{"compound": "BeSTe₃Zn₃", "space_group": "Cm", "method": "BLYP", "electron effective mass [m_0]": 0.16}
{"compound": "ZrInGa2", "space_group": "I-4m2", "method": "rev-vdW-DF2", "average volume per atom [Å³ per atom]": 19}
{"compound": "LuGa2Ge2", "space_group": "I4/mmm", "system": "on the lattice of LaGa2Ge2", "method": "HISS", "calculated Eg [eV]": 0.0}
{"compound": "AgCuIn₂Te₄", "space_group": "I4̄2m", "method": "PBEsol", "calculated Eg [eV]": 0.0}
{"compound": "CsIrS₂", "space_group": "R3m", "method": "HSE06", "calculated Eg [eV]": 2.4}
{"compound": "GaNbO4", "space_group": "F-43m", "method": "SevenNet-0 (machine-learned potential)", "average volume per atom [Å³ per atom]": 26, "measured": "GaNbO4 (C2): volume 12.59 Å³/atom (diffraction)"}
{"compound": "Ba₃Se₆Ti₂", "space_group": "I4/mmm", "system": "fixed Ba₃Ti₂S₆ cell", "method": "MS-B86bl", "calculated Eg [eV]": 0.0}
{"compound": "GeHf₂", "space_group": "I4/mcm", "system": "uniaxial strain ∥ [100]: +1.5%", "method": "HSE06", "average volume per atom [Å³ per atom]": 19}
{"compound": "EuIr2Ge2", "space_group": "I4/mmm", "method": "PBEsol", "remark": "without LO-TO splitting", "ω_max(Γ) [1/cm]": 274}
{"compound": "LaAg2Al2", "space_group": "I4/mmm", "system": "+1.5% biaxial strain in the (110) plane", "method": "HSE06", "average volume per atom [Å³ per atom]": 22}
{"compound": "OTiY", "space_group": "P4/nmm", "method": "HSE06", "remark": "without LO-TO splitting", "ω_max(Γ) [1/cm]": 352}
{"compound": "Sr3Bi2Se6", "space_group": "R-3m", "system": "-1.5% uniaxial strain along [1-100]", "method": "TASK", "calculated lowest direct bandgap [eV]": 1.597}
{"compound": "Co₃Mn₄Ni", "space_group": "Im3̄m", "method": "r2SCAN+rVV10", "average volume per atom [Å³ per atom]": 12}
{"compound": "AuCaLaPd", "space_group": "Amm2", "method": "HSE06", "calculated Eg [eV]": 0.0}
{"compound": "AlBP₂", "space_group": "R3m", "method": "r²SCAN", "minimum optical phonon frequency ω_min at the Γ point (imaginary modes negative) [1/cm]": 145.6, "orientation-averaged phonon thermal conductivity at 300 K [W/mK]": 61.79, "in-plane (⊥ c) lattice thermal conductivity at 300 K [W/mK]": 60.21, "phonon thermal conductivity along the c-axis at 300 K [W/mK]": 64.94, "isotopically pure lattice thermal conductivity κ_pure at 300 K, averaged over x, y and z [W/mK]": 62.66}
{"compound": "MgSc4Zr", "space_group": "P4/mmm", "method": "MACE-MPA-0 (machine-learned potential)", "average volume per atom [Å³ per atom]": 24}